Calculated properties

Ba2Sr2CuPdO4Se2 in I-4m2 by PBEsol → bulk modulus 67 GPa
CsCd4Bi3 in P4/mmm by PET-MAD-S 1.6 (machine-learned potential) → bulk modulus 21 GPa
Nb3Mo in Immm by PBEsol → bulk modulus 204 GPa [experiment: Nb0.75Mo0.25 (alloy, Im-3m): bulk modulus 188.8 GPa (298 K, ultrasonic pulse superposition)]
MnNiAl in P4/nmm by PET-OMat-S (machine-learned potential) → bulk modulus 177 GPa
TiTaWAl in F-43m by SOGGA → bulk modulus 194 GPa
ordered In0.4Ga0.6N in I-4m2 by SevenNet-l3i5 (machine-learned potential) → bulk modulus 153 GPa
Sn4GeSe6 in C2/m by PBEsol → bulk modulus 46 GPa
ordered GaAs0.8Sb0.2 in I-4m2 by r2SCAN → bulk modulus 68 GPa
Ba2AlO3Cl in P4/nmm by PBEsol → bulk modulus 65 GPa
K4BeBi2 in R-3m by PET-OMat-S (machine-learned potential) → bulk modulus 12 GPa
vanadium aluminium carbide in R-3m by PBEsol → bulk modulus 174 GPa [experiment: V2AlC (MAX 211): bulk modulus 201 GPa (anvil cell compression)]
AgSbTe in C2/m by PBEsol → bulk modulus 40 GPa
Nb3Ir in Pm-3n by r2SCAN → bulk modulus 235 GPa
Zr2VN3 in Immm by PBEsol → bulk modulus 255 GPa
Mo6PtCu in Pm-3 by PBEsol → bulk modulus 275 GPa
La4BiSbO4 in Cmmm by HSE06 → bulk modulus 66 GPa
BeCdGe2P4 in I-4 by PBEsol → bulk modulus 81 GPa
strontium hexafluorogermanate in Fm-3m by PET-MAD-S 1.6 (machine-learned potential) → bulk modulus 55 GPa
MoSiN2 in P3m1 by PET-MAD-S 1.6 (machine-learned potential) → bulk modulus 326 GPa
Hf3Zn in P4/mmm by HSE06 → bulk modulus 112 GPa
Ni2B in P63/mmc by HSE06 → bulk modulus 206 GPa [experiment: Ni2B (I4/mcm): bulk modulus 236.8 GPa (powder, high-pressure X-ray diffraction)]
KNa2Bi in Fm-3m, on the lattice of KNa2Sb by LDA → bulk modulus 27 GPa
AlZrZnSn in Pmmm by PBEsol → bulk modulus 99 GPa
Sc4N2O3 in C2/m by PBEsol → bulk modulus 154 GPa
Ru3CuAl2 in P3m1 by PBEsol → bulk modulus 194 GPa
NaPd2 in Fd-3m by PET-MAD-S 1.6 (machine-learned potential) → bulk modulus 88 GPa
V6PdSb in Pm-3 by MACE-MPA-0 (machine-learned potential) → bulk modulus 139 GPa
SrPdZn2In in Imm2 by MACE-MPA-0 (machine-learned potential) → bulk modulus 44 GPa
RbKPtH2 in R3m by LDA → bulk modulus 19 GPa
NbCrMo in Imma by SevenNet-0 (machine-learned potential) → bulk modulus 192 GPa
MnCuF6 in R-3 by CHGNet 0.3.0 (machine-learned potential) (remark: not the ground state) → bulk modulus 35 GPa
Hf3TaN in Pm-3m by HSE06 → bulk modulus 175 GPa